r²SCAN gives BaCO3 in R3m (+1.5% uniaxial strain along [0001]) a mean electron effective mass of 0.96 m_e.
MACE-MPA-0 (machine-learned potential) predicts that rock-salt AgBr in Fm-3m has a volume of 25.0 Å³/atom. In the lab, it shows a volume of 24.04 Å³/atom (diffraction).
GFN1-xTB (tight binding) gives zinc-blende boron phosphide (biaxial ε∥ = -1.2%, (001) plane) a volume of 11.8 Å³/atom. Experiment gives unstrained BP (F-43m) a volume of 11.68 Å³/atom (diffraction).
PET-OMat-S (machine-learned potential) gives ZrV₂C₃ in I4/mmm a bulk modulus of 240 GPa.